DFT results

Q: What does r2SCAN+D3(BJ) give for InBr$_3$ (indium tribromide) (space group C2/m)?
A: The volume is 31.3 Å³/atom.
Experiment gives InBr3 (C2/m) a volume of 30.33 Å³/atom (diffraction).

Task: estimate the GGA-PBEsol result for a copper-for-aluminum substitution (next to 6 Al and 8 Ru) in Al$_3$Ru$_2$ (space group I4/mmm) (substituted fraction x = 1/15).
Answer: energy of substitution 2.10 eV

Task: estimate the mBEEF result for PtPd$_3$Nb$_6$Ta$_6$ (space group R3) (remark: doubtful: it includes the strain energy of another functional's geometry).
Answer: E$_f$ -0.27 eV atom⁻¹

Q: What does GGA-PBEsol give for a (110)-oriented surface of vanadium(IV) oxide(R) (d$_{slab}$ = 12.8 Å)?
A: The N(E) within ~0.2 eV of E$_F$ is 0.371 states/eV per atom, the spin polarization ratio near the Fermi energy is 86.76 % and the maximum site-projected spin moment is 1.006 μB.

Task: estimate the HSE06 result for Ni$_5$Co (space group P4/mmm) (remark: doubtful: the run may have ended in a false, metastable or unconverged electronic or spin state).
Answer: N(E) within ~0.2 eV of E$_F$ 0.447 states/eV per atom, spin polarization ratio near the Fermi energy -55.31 % and maximum site-projected spin moment 2.150 μB

Q: What does r²SCAN give for a (010)-oriented surface of Ge$_2$Si$_5$C (space group Cm) (d$_{slab}$ = 5.5 Å)?
A: The mean NN distance is 2.111 angstrom and the slab thickness between the outermost nuclei is 4.399 angstrom.

Q: What does GGA-PBEsol give for FeCoNi3Pt3 (space group C2/m)?
A: The incompressibility is 242 GPa.

Task: estimate the r²SCAN result for Sc4GeO8 (space group C2/m).
Answer: volume 11.9 Å³/atom

Task: estimate the GGA-PBEsol result for a (100)-oriented surface of InNbTa (space group I4mm) (d$_{slab}$ = 3.5 Å).
Answer: electron work function 3.77 eV

Task: estimate the r²SCAN result for Ag$_4$Pt$_3$ (space group R3).
Answer: cell length a 7.523 angstrom and length of lattice vector c 6.966 angstrom

Q: What does HSE06 give for a (11$\bar{2}$0)-oriented surface of ZnCd$_2$SSe$_2$ (space group P3m1) (d$_{slab}$ = 4.1 Å)?
A: The mean NN distance is 2.424 angstrom, the slab thickness between the outermost nuclei is 2.747 angstrom and the closest atom–atom distance is 2.276 angstrom.

Q: What does GGA-PBEsol give for a neutral Sr vacancy in SrRh2P2 (space group I4/mmm) (25-atom cell, from the pure elements)?
A: The formation enthalpy is 2.70 eV.

Task: estimate the LDA result for a (100)-oriented surface of Y$_3$PSb$_2$ (space group I4/mmm) (d$_{slab}$ = 10.5 Å).
Answer: electron work function 4.14 eV

Task: estimate the r2SCAN+D3(BJ) result for a sheet of N2S3Cl2 (space group P21) (3 layers) (remark: doubtful).
Answer: ionization energy 5.75 eV

Q: What does r²SCAN give for a neutral Ca interstitial in Cs4CaF5 (space group I4/m) (30-atom cell, from the pure elements)?
A: The formation enthalpy is 2.43 eV.

Q: What does MACE-MPA-0 (machine-learned potential) give for Pd$_2$PtMg$_3$ (space group P4/mmm) (remark: doubtful: it relaxed to a cell whose proportions differ from the given one's by over 8%)?
A: The Voigt–Reuss–Hill shear modulus is 29.78 GPa, the Young's modulus E in the Hill approximation is 80.94 GPa, the elastic stiffness coefficient c$_{11}$ is 106.8 GPa, the elastic stiffness coefficient c$_{12}$ is 90.28 GPa, the elastic stiffness coefficient c$_{13}$ is 89.05 GPa and the elastic stiffness coefficient c$_{33}$ is 109.6 GPa.